First-principles data

At the LDA level, cubic CaFCl (F4̄3m) shows a density of 2.879 g/cm³, a mean distance to the nearest neighbour of 2.606 Å, a lattice constant a of 6.019 Å and a mean distance from the Ca site to its 8 nearest neighbours of 2.606 Å.
According to r2SCAN, orthorhombic LaTaO₄ (Cmmm) has a density of 7.181 g/cm³, a mean distance to the nearest neighbour of 2.053 Å, a lattice constant a of 7.256 Å, a lattice constant b of 7.452 Å, a lattice constant c of 3.283 Å and a mean distance from the La site to its 6 nearest neighbours of 2.390 Å.
At the PBEsol level, cubic Ga₄NSb₃ (P4̄3m) shows a density of 5.873 g/cm³, a mean distance to the nearest neighbour of 2.277 Å, a lattice constant a of 5.709 Å and a mean distance from the N site to its 4 nearest neighbours of 2.061 Å.
According to r2SCAN, rhombohedral Ag₃Au₃Sn₂ (R3̄m) has a density of 12.46 g/cm³, a mean distance to the nearest neighbour of 2.862 Å, a lattice constant a of 4.752 Å, a lattice constant c of 23.55 Å and a mean distance from the Ag site to its first shell of neighbours of 2.977 Å.
According to PBE, hexagonal CoAg (P6̄m2) has a density of 9.471 g/cm³, a mean distance to the nearest neighbour of 2.714 Å, a lattice constant a of 2.714 Å, a lattice constant c of 4.584 Å and a mean distance from the Ag site to its 12 nearest neighbours of 2.745 Å.
At the PBEsol level, beta-MnB shows a density of 6.765 g/cm³, a mean distance to the nearest neighbour of 1.969 Å, a lattice constant a of 5.360 Å, a lattice constant b of 2.962 Å, a lattice constant c of 4.067 Å and a mean distance from the Mn site to its 7 nearest neighbours of 2.153 Å. Experiment gives it a density of 6.12 g/cm³ (288 K) and a = 5.56, b = 2.977, c = 4.145 Å (diffraction, on the paper's own axes).
According to LDA, cubic RbMo₂O₆ (Fd3̄m) has a density of 4.699 g/cm³, a mean distance to the nearest neighbour of 2.048 Å, a lattice constant a of 10.18 Å and a mean distance from the Mo site to its 6 nearest neighbours of 1.904 Å.
According to PBE, cubic Co₃S₄ (Fd3̄m) ((001) in-plane biaxial strain of +1.5%) has a density of 4.956 g/cm³, a mean distance to the nearest neighbour of 2.180 Å, a shortest distance from S to its first shell of neighbours of 2.148 Å, a longest distance from S to its first shell of neighbours of 2.275 Å and a strain normal to the (001) plane of -1.571 %. In the lab, unstrained Co3S4 (linnaeite, Fd-3m) shows a density of 4.877 g/cm³ (298 K, X-ray cell volume).
According to PBEsol, δ′-NbN (P63/mmc) has a density of 8.557 g/cm³, a mean distance to the nearest neighbour of 2.189 Å, a lattice constant a of 2.953 Å, a lattice constant c of 5.495 Å and a mean distance from the Nb site to its 6 nearest neighbours of 2.189 Å. Measurements on NbN (P63/mmc) find a = 2.97, c = 5.55 Å (δ'). Measurements on NbN (δ, cubic, Fm-3m) find a density of 8.3 g/cm³.
At the PBEsol level, L12 TiZn₃ shows a density of 7.048 g/cm³, a mean distance to the nearest neighbour of 2.729 Å, a lattice constant a of 3.860 Å and a mean distance from the Ti site to its 12 nearest neighbours of 2.729 Å. In experiments on TiZn3 (Pm-3m), a = 3.94 Å (cubic).
According to PBE, hexagonal K₆HgTe₄ (P6₃mc) has a density of 3.414 g/cm³, a mean distance to the nearest neighbour of 3.257 Å, a lattice constant a of 11.18 Å, a lattice constant c of 8.501 Å and a mean distance from the Hg site to its 4 nearest neighbours of 2.931 Å.
According to PBE, tetragonal HfNbC₂ (P4/mmm) has a density of 10.35 g/cm³, a mean distance to the nearest neighbour of 2.272 Å, a lattice constant a of 3.230 Å, a lattice constant c of 4.545 Å and a mean distance from the Hf site to its 6 nearest neighbours of 2.280 Å.
According to rev-vdW-DF2, InBNAs (P3m1) has a density of 5.974 g/cm³, a mean distance to the nearest neighbour of 2.114 Å, a lattice constant a of 2.973 Å, a lattice constant c of 15.58 Å and a mean distance from the As site to its 3 nearest neighbours of 2.034 Å.
At the r2SCAN level, orthorhombic HfSiO₄ (Pmma) shows a density of 3.315 g/cm³, a mean distance to the nearest neighbour of 1.714 Å, a lattice constant a of 5.536 Å, a lattice constant b of 5.893 Å, a lattice constant c of 8.311 Å and a mean distance from the Hf site to its 4 nearest neighbours of 1.920 Å. In experiments on HfSiO4 (hafnon, zircon type, I41/amd), the density is 7 g/cm³.
According to PBEsol, rhombohedral Cd₂GeSiO₆ (R3) has a density of 6.416 g/cm³, a mean distance to the nearest neighbour of 1.897 Å, a lattice constant a of 5.019 Å, a lattice constant c of 15.01 Å and a mean distance from the Cd site to its 3 nearest neighbours of 2.188 Å.
At the PBE+D3(BJ) level, trigonal Zn₂In₂S₅ (P3̄m1) shows a density of 4.965 g/cm³, a mean distance to the nearest neighbour of 2.527 Å, a lattice constant a of 3.703 Å, a lattice constant c of 14.66 Å and a mean distance from the In site to its 3 nearest neighbours of 2.497 Å.
At the PBEsol level, monoclinic CsNaH₂O₂ (Pm) shows a density of 2.923 g/cm³, a mean distance to the nearest neighbour of 1.503 Å, a lattice constant a of 4.599 Å, a lattice constant b of 4.117 Å and a mean distance from the Cs site to its 15 nearest neighbours of 3.241 Å.
According to LDA, trigonal Ba₂LaRu₃O₉ (P3̄m1) has a density of 7.840 g/cm³, a mean distance to the nearest neighbour of 2.116 Å, a lattice constant a of 5.579 Å, a lattice constant c of 6.763 Å and a mean distance from the Ru site to its 6 nearest neighbours of 1.970 Å.
At the PBE level, CSi7 (P-43m) shows a density of 2.471 g/cm³, a mean distance to the nearest neighbour of 2.139 Å, a lattice constant a of 5.195 Å and a mean distance from the C site to its 4 nearest neighbours of 2.020 Å.
At the r2SCAN+D3(BJ) level, trigonal BiS₂ (P3̄m1) shows a density of 6.408 g/cm³, a mean distance to the nearest neighbour of 2.775 Å, a lattice constant a of 4.004 Å, a lattice constant c of 5.098 Å and a shortest distance from Bi to another atom of 2.775 Å.
According to PBE, α-LiGaO₂ has a density of 4.930 g/cm³, a mean distance to the nearest neighbour of 2.058 Å, a lattice constant a of 2.946 Å, a lattice constant c of 14.61 Å and a shortest distance from Ga to another atom of 2.023 Å. In the lab, LiGaO2 (R-3m) shows a = 2.911, c = 14.47 Å (α, trigonal). In the lab, LiGaO2 (phase not stated) shows a density of 4187 kg/m³ (single crystal, orthorhombic 2mm).
At the PBE+D3(BJ) level, trigonal W₂S₃Te (P3m1) shows a density of 8.652 g/cm³, a mean distance to the nearest neighbour of 2.466 Å, a lattice constant a of 3.234 Å, a lattice constant c of 12.53 Å and a mean distance from the W site to its 6 nearest neighbours of 2.491 Å.
According to PBE+D3(BJ), trigonal VWS₃Se (P3m1) has a density of 6.434 g/cm³, a mean distance to the nearest neighbour of 2.393 Å, a lattice constant a of 3.177 Å, a lattice constant c of 12.10 Å and a mean distance from the V site to its 6 nearest neighbours of 2.401 Å.
At the PBEsol level, L10 NiFe shows a density of 8.760 g/cm³, a mean distance to the nearest neighbour of 2.476 Å, a lattice constant a of 2.476 Å, a lattice constant c of 3.540 Å and a mean distance from the Ni site to its 12 nearest neighbours of 2.485 Å. When it is measured, a = 2.533, c = 3.582 Å (tetrataenite, X-ray diffraction). When NiFe (tetrataenite, P4/mmm) is measured, the density is 8.275 g/cm³ (calculated from cell).